Calculated properties

Q: What does LDA give for Ge8SiC7 [P3m1] (at 0.5 GPa)?
A: The volume per atom is 12.8 A^3/atom.

Task: estimate the r2SCAN result for monoclinic HFeOSe [#6] (-1% (010) biaxial strain).
Answer: volume per atom 13.7 A^3/atom

Q: What does PBEsol give for orthorhombic ordered RhAl₁.₅In₁.₅ [#26] (at 6 GPa)?
A: The volume per atom is 17.2 A^3/atom.

Task: estimate the PET-OMAD-S (machine-learned potential) result for triclinic lanthanum yttrium aluminum oxide La₄Y₃AlO₁₂ [#2] (+2.4% (100) biaxial strain).
Answer: volume per atom 14.6 A^3/atom

Q: What does PBEsol give for tetragonal SbB₄N₅ [#82]?
A: The volume per atom is 7.6 A^3/atom.

Q: What does MACE-MPA-0 (machine-learned potential) give for cubic titanium indium carbide Ti₆In₂C [#225]?
A: The volume per atom is 16.5 A^3/atom.

Q: What does BLYP give for cubic rubidium rhenium hydride Rb₃ReH₆ [#225]?
A: The volume per atom is 19.0 A^3/atom.

Task: estimate the LDA result for Na2LiRhH6 [P-3m1].
Answer: volume per atom 10.9 A^3/atom

Q: What does HSE12 give for Sr2Pd3ZnGe4 [P-4m2]?
A: The volume per atom is 19.8 A^3/atom.

Task: estimate the PBEsol result for tetragonal intermetallic CoPt₂Cu₅ [#139].
Answer: volume per atom 12.2 A^3/atom

Q: What does r2SCAN give for tetragonal rubidium magnesium copper telluride RbMgCuTe₂ [#119] (under uniaxial strain of +1% in the [110] direction)?
A: The volume per atom is 30.2 A^3/atom.

Task: estimate the r2SCAN+rVV10 result for TaSn2S2Se4 [C2/m].
Answer: volume per atom 24.5 A^3/atom

Q: What does PBEsol give for monoclinic tin tantalum oxide Sn₂Ta₂O₇ [#12]?
A: The volume per atom is 13.7 A^3/atom.
When Sn2Ta2O7 (Fd-3m) is measured, the volume is 13.04 Å³/atom (diffraction).

Task: estimate the HSE06 result for trigonal Sb₂CuCS₂ [#156].
Answer: volume per atom 19.0 A^3/atom

Task: estimate the SG4 result for cubic copper lead tungsten sulfide Cu₆PbWS₈ [#216].
Answer: volume per atom 19.7 A^3/atom

Q: What does PBEsol give for trigonal copper hafnium phosphide Cu₂HfP₂ [#164] (-1.5% (0001) biaxial strain)?
A: The volume per atom is 14.6 A^3/atom.